formula	symmetry	case	theory	remark	result	experiment
H5NCl2	Imm2	+5.4% shear strain between [010] and [001]	LDA	doubtful	hole conductivity effective mass (directional harmonic mean) 1.924 m_e	-
Zr2TaNi4Si4	Imm2	-	MACE-MPA-0 (machine-learned potential)	-	ΔHf -0.79 eV per atom	-
SrPbHf2O6	Imm2	-1.5% biaxial strain in the (100) plane	HSE06	-	theoretical VBM–CBM gap 4.71 eV	-
ScAuHg	P4/mmm	-	r²SCAN	-	theoretical VBM–CBM gap 0.00 eV	-
CaNi2AlSi	I-4m2	on the lattice of CaNi2AlGa	PBEsol	-	DOS near EF (about ±0.2 eV) 0.582 states/eV per atom	-
Mn3FeHg2Al2	Fmmm	-	PBEsol	-	theoretical VBM–CBM gap 0.00 eV	-
Mo6Co7	R-3m	+0.8% uniaxial strain along [0001]	PBEsol+DMFT	-	largest long-lived d-shell local moment in the paramagnetic state 0.513 μB; highest instantaneous on-site magnetic moment of the d electrons 1.803 μB; quasiparticle mass enhancement 1/Z 1.430	-
HfZrCo2Ni2Zn2	P-4m2	-	SevenNet-l3i5 (machine-learned potential)	-	ΔHf -0.38 eV per atom	-
C3H20N4Se10	Fmm2	-	HSE06+D3	-	me* 0.96 m_e	-
Cu4AlGa2BS8	C2	-1.5% biaxial strain in the (001) plane	HSE06	-	distance from B to its farthest first-shell neighbor 1.957 Å	-
VOBr2	Immm	spins ferromagnetic	r²SCAN+D3(BJ)	-	net magnetic moment μ 0.25 Bohr magnetons per atom	-
WSeS	C2/m	-	BEEF-vdW	-	theoretical VBM–CBM gap 0.99 eV	WSeS (P3m1): optical gap = 1.89 eV (film, 1 layer, 4 K, reflectance contrast and photoluminescence)
Ca2Ti2SnO8	C2/m	+3% uniaxial strain along [001]	PBEsol	-	atomic volume 12.9 A^3/atom	-
Al5B2P2As5	R3m	+1% biaxial strain in the (0001) plane	GFN1-xTB (tight binding)	-	atomic volume 19.2 A^3/atom	-
SrSnO3	P4/mbm	-	PBEsol	-	threshold energy for strong absorption (10 per micrometer) 3.390 eV; 589 nm reflectivity 15.38 %; optical constant n at 589 nm 2.291; optical extinction coefficient at a wavelength of 589 nm 0.007; optical constant n at 193 nm 2.373; optical extinction coefficient at a wavelength of 193 nm 0.874	-
Ba2HgMoO6	Fm-3m	-	vdW-DF3-opt1	-	atomic volume 15.0 A^3/atom	-